Computed values

PET-OMat-S+D3(BJ) (machine-learned potential) predicts that a freestanding sheet of ordered ZrSe1.5S1.5 (space group Pm, No. 6) (2 layers) has an energy of cleavage of 0.4 J/m². PET-MAD-S 1.6+D3(BJ) (machine-learned potential) gives the (0001) facet of β-Si3N4 (4.4 Å film) a surface energy of 3.3 J/m². When Si3N4 (phase not stated) is measured, the mean surface energy is 1.8 J/m² (clean powder). GGA-PBE gives the (010) surface of Ta2O5 (space group Cmmm) (6.6 Å film) a VBM depth below vacuum of 5.6 eV. DFT-LDA gives a Hg-for-Ag substitution (Hg_Ag) (9-fold site) in Rb-Ag-In compound RbAg4In6 (space group P-6m2, No. 187) (25% Hg) an electronic density of states near the Fermi level (within about 0.4 eV) of 0.357 states/eV per atom. EAM (force field) gives the Cu-Ag-Al compound Cu4AgAl (space group Pm, No. 6) a volume of 14 A^3/atom. SevenNet-0 (machine-learned potential) gives Al (space group Fm-3m) a volume of 16 A^3/atom. As measured, it has a volume of 16.41 Å³/atom (diffraction). r2SCAN meta-GGA predicts that a neutral P-on-B antisite defect (P_B) in c-BP (54-atom cell) has a calculated width of the largest electronic gap close to E_F of 1.092 eV and a calculated energy gap between occupied and unoccupied states of 0.000 eV. Experimentally, undoped BP (zinc blende, F-43m) has a band gap of 2.0 eV. GGA-PBEsol gives SnGe2SiO8 (space group Imm2, No. 44) a calculated band-gap energy of 1.7 eV. r2SCAN meta-GGA gives the (010) surface of In3Al2P2As3 (space group Cm) (4.1 Å film) a surface energy of 0.6 J/m². PBE+D3(BJ) predicts that a freestanding sheet of Sb2STe2 (space group C2/m, No. 12) (1 layer) has a calculated band-gap energy of 0.8 eV. DFT-LDA gives NaSbSeTe (space group R3m, No. 160) (remark: doubtful) a hole eff. mass (directional harmonic avg.) of 0.463 mₑ. LDA (VWN) predicts that the (110) surface of Ti2Ag (space group I4/mmm) (8.1 Å film) has an electronic density of states near the Fermi level (within about 0.2 eV) of 1.448 states/eV per atom.